r2SCAN+U predicts that F3 H3 Mg5 Ni4 O9 in P3m1, trigonal has a net magnetic moment of 0.00 μB per atom. DFT (r2SCAN) gives Au1 P1 Si1 in R3m, rhombohedral a net magnetic moment of 0.00 μB per atom. r2SCAN+rVV10 predicts that Rb6(As2O7)(ClO4)2 in R-3m has a net magnetic moment of 0.00 μB per atom. DFT (r2SCAN) predicts that SrZnBiF (strontium zinc bismuth fluoride) in P4/nmm, tetragonal has a net magnetic moment of 0.00 μB per atom. DFT (r2SCAN) gives potassium carbonate in Pmmn, orthorhombic a net magnetic moment of 0.00 μB per atom. DFT (r2SCAN) gives LiMoF₄ (lithium molybdenum fluoride) in Cmmm, orthorhombic a net magnetic moment of 0.50 μB per atom. r2SCAN+rVV10 predicts that sodium iodate in Pc, monoclinic has a net magnetic moment of 0.00 μB per atom. r2SCAN+U predicts that Ni2F5 in C2/c has a net magnetic moment of 0.00 μB per atom. DFT (r2SCAN) gives Ac2 As2 O3 Ti2 in I4/mmm, tetragonal (remark: the magnetic order is undecided) a net magnetic moment of 0.16 μB per atom. DFT (r2SCAN) predicts that YInO3 in P63/mmc has a net magnetic moment of 0.00 μB per atom. DFT (r2SCAN) predicts that Bi2 O3 Se2 Th1 in P4/nmm, tetragonal has a net magnetic moment of 0.00 μB per atom. DFT (PBE) gives ordered BiBr₀.₅Cl₂.₅ in Cm, monoclinic a net magnetic moment of 0.00 μB per atom. DFT (r2SCAN) gives Na₃GdCl₆ (sodium gadolinium chloride) in R3̄, rhombohedral (remark: the magnetic order is undecided) a net magnetic moment of 0.70 μB per atom. DFT (r2SCAN) gives Sc₃RhC₄ (scandium rhodium carbide) in C2/m, monoclinic a net magnetic moment of 0.00 μB per atom. DFT (PBE) predicts that antiperovskite Ca₃SbN has a net magnetic moment of 0.00 μB per atom. r2SCAN+U gives Cs2V5O13 in I4mm a net magnetic moment of 0.00 μB per atom. DFT (PBE) predicts that YSc5Si4 in Amm2 has a net magnetic moment of 0.00 μB per atom. DFT (r2SCAN) predicts that strontium pyrotantalate in Cmcm, orthorhombic has a net magnetic moment of 0.00 μB per atom. As measured, Fe3NiN (Pm-3m) has a saturation moment per atom of 1.43 μB (powder). DFT (PBE) gives Fe3NiN in Pm-3m a net magnetic moment of 1.59 μB per atom. DFT (r2SCAN) gives RbCuHgF₆ (rubidium copper mercury fluoride) in F4̄3m, cubic a net magnetic moment of 0.00 μB per atom. DFT (PBE) predicts that fcc yttrium trihydride has a net magnetic moment of 0.00 μB per atom. DFT (r2SCAN) predicts that MgAc₂ZrO₆ (magnesium actinium zirconium oxide) in R3̄, rhombohedral has a net magnetic moment of 0.00 μB per atom. r2SCAN+rVV10 gives the Na-Th compound NaTh₇ in Fm3̄m, cubic a net magnetic moment of 0.00 μB per atom. DFT (r2SCAN) gives alpha′-gallium(III) sulfide in Cc, monoclinic a net magnetic moment of 0.00 μB per atom. r2SCAN+U predicts that Mn2 O6 Te1 in P2₁2₁2, orthorhombic has a net magnetic moment of 0.89 μB per atom. r2SCAN+D4 predicts that GeAs in P-4 has a net magnetic moment of 0.00 μB per atom. r2SCAN+rVV10 predicts that Ra2ZnP2 in Ibam has a net magnetic moment of 0.00 μB per atom. DFT (PBE) predicts that the Ca-Pb compound Ca₃Pb in Pm3̄m, cubic has a net magnetic moment of 0.00 μB per atom. r2SCAN+rVV10 predicts that La2 N1 S1 in P6₃/mmc, hexagonal has a net magnetic moment of 0.00 μB per atom. r2SCAN+rVV10 gives LiBa₂InS₄ (lithium barium indium sulfide) in I4̄, tetragonal a net magnetic moment of 0.00 μB per atom. DFT (PBE) predicts that ThHO in F-43m has a net magnetic moment of 0.00 μB per atom. r2SCAN+U gives Cr3 I6 La4 O6 in Pm, monoclinic (remark: the magnetic order is undecided) a net magnetic moment of 0.21 μB per atom.